Calculations on InBi in P4/nmm with GGA-PBE yield a lattice constant a of 4.961 Å, a lattice constant c of 5.087 Å, a density of 8.589 g/cm³, a mean distance to the nearest neighbour of 3.158 Å, a shortest distance from Bi to its first shell of neighbours of 3.158 Å and a longest distance from Bi to its first shell of neighbours of 3.158 Å. Experimentally, it has a = 5.015, c = 4.771 Å (B10).
Calculations on W2ZrS6 in P3m1 (-0.5% biaxial strain in the (0001) plane) with PBE+D3(BJ) yield a lattice constant a of 3.254 Å, a lattice constant c of 17.96 Å, a density of 6.566 g/cm³, a mean distance to the nearest neighbour of 2.453 Å, a shortest distance from W to its first shell of neighbours of 2.426 Å and a longest distance from W to its first shell of neighbours of 2.429 Å.
With GGA-PBEsol, we obtain for La2ReO5 in I4/m a lattice constant a of 8.893 Å, a lattice constant c of 5.961 Å, a density of 7.665 g/cm³, a mean distance to the nearest neighbour of 2.103 Å, a shortest distance from O to its first shell of neighbours of 1.931 Å and a longest distance from O to its first shell of neighbours of 2.392 Å.
Calculations on an ultrathin sheet of As2Se3 (+1.2% uniaxial strain in its plane, at right angles to a shortest lattice vector) with GGA-PBE yield a lattice constant a of 3.769 Å, a lattice constant b of 9.824 Å, a mean distance to the nearest neighbour of 2.520 Å, a height between the outermost atoms of 5.740 Å, a shortest distance from Se to its first shell of neighbours of 2.431 Å and a longest distance from Se to its first shell of neighbours of 2.827 Å.
Calculations on AlB6N7 in Fmm2 (at 2 GPa) with r²SCAN+D3(BJ) yield a lattice constant a of 6.200 Å, a lattice constant b of 18.24 Å, a lattice constant c of 4.435 Å, a density of 2.515 g/cm³, a mean distance to the nearest neighbour of 1.459 Å and a shortest distance from Al to its first shell of neighbours of 1.731 Å.
With GGA-PBE, we obtain for ErFeCo3B in P6/mmm a lattice constant a of 5.020 Å and a lattice constant c of 6.781 Å.
Calculations on Heusler FeCo2Ge in Fm-3m (at 5 GPa) with GGA-PBE yield a lattice constant a of 5.687 Å, a density of 8.898 g/cm³, a mean distance to the nearest neighbour of 2.462 Å, a shortest distance from Ge to its first shell of neighbours of 2.462 Å, a longest distance from Ge to its first shell of neighbours of 2.462 Å and a change in volume of -2.520 %. Experiment gives FeCo2Ge (Fm-3m) at ambient pressure a = 5.743 Å (powder X-ray diffraction).
Calculations on ordered Na0.5Li0.5S in P6_3/mmc with GGA-PBEsol yield a lattice constant a of 4.288 Å, a lattice constant c of 9.410 Å, a density of 2.085 g/cm³ and a mean distance to the nearest neighbour of 2.463 Å.